First-principles data

Compound  Space group  Theory  Remark  ΔEf [eV per atom]  measured
V6Mn4CoPd  I4/mmm, #139  PET-OMat-S (machine-learned potential)  -  -0.18  -
In5AlP4As2  P3m1, #156  r2SCAN meta-GGA  -  -0.24  -
SeO2  P212121, #19  BEEF-vdW  doubtful: it relaxed to a cell whose proportions differ from the given one's by over 8%  -0.69  SeO2 (P42/mbc): formation enthalpy -225.4 kJ/mol (298 K)
La2RhCuC  P4/mmm, #123  r2SCAN+D3(BJ)+SOC  -  -0.32  -
MgCdZn3S5  R3m, #160  MACE-MPA-0+D3(BJ) (machine-learned potential)  -  -0.94  -
WTiSi2  Imm2  vdW-DF-cx  doubtful: it includes the strain energy of another functional's geometry  -0.34  -
ScZr4In  Cmmm, #65  DFT (PBEsol)  -  -0.19  -
Sc2Ru3Ga  Cmmm, #65  HSE06 hybrid DFT  -  -0.65  -
BeZn4SSe4  R3m, #160  HSE06 hybrid DFT  -  -0.88  -
Cd2Sn2As2BiSb  C2  PET-MAD-S 1.6 (machine-learned potential)  -  -0.08  -
LiSr2NTe  P4/mmm  PET-OMAD-S (machine-learned potential)  -  -1.06  -
Mo2Ge  P-3m1, #164  vdW-DF2  -  0.31  -
Ba2Zn2Al  Immm, #71  HSE06 hybrid DFT  -  -0.21  -
HfMoNi2Ge4  P4mm  r2SCAN+rVV10  doubtful: it includes the strain energy of another functional's geometry  -0.33  -
AlGa3N3As  Cm, #8  DFT (PBEsol)  -  -0.39  -
Ba2MgCdPt4In2  C222, #21  mBEEF  -  -0.76  -
CaTlO6I  P312  SevenNet-0+D3(BJ) (machine-learned potential)  -  -1.26  -
Pb2ZnS3  Cmcm, #63  DFT (PBEsol)  -  -0.50  -
ordered Sn0.125Ge0.875  P-4m2, #115  rMS-RPBEl  -  0.03  -
Mg4HgS2Se3  R3m, #160  r2SCAN+rVV10  -  -1.28  -
InAsS  P21/m, #11  DFT (PBEsol)  -  -0.34  -
HfIn5  Cmmm  LAK  doubtful: it includes the strain energy of another functional's geometry  0.05  -
HfPd  Cmcm, #63  r2SCAN+SOC  -  -0.69  formation enthalpy -134.8 kJ/mol, or -0.6986 eV/atom (high-temperature mixing calorimetry at 1400 K)
Ba2Hg3Ga  Pmm2, #25  HSE06 hybrid DFT  -  -0.52  -
RuAu3  Cmmm, #65  TPSS  -  0.32  -
CrMn2Ni  P4/mmm  r2SCAN meta-GGA  doubtful  -0.17  -
Cd4HgS3Se2  Imm2, #44  PET-OMat-S+D3(BJ) (machine-learned potential)  -  -0.53  -
Fe2CoNi5  P2/m, #10  PET-OMat-S (machine-learned potential)  -  -0.06  -
HfZrSn2S8  C2/m, #12  r2SCAN meta-GGA  -  -1.11  -
Y2CuAl  Fm-3m, #225  WC  -  -0.31  -
Cs4BaSr3As2Sb2  Fmm2, #42  DFT (PBEsol)  -  -0.80  -
KLu2FeS6  R-3, #148  HSE06 hybrid DFT  -  -1.18  -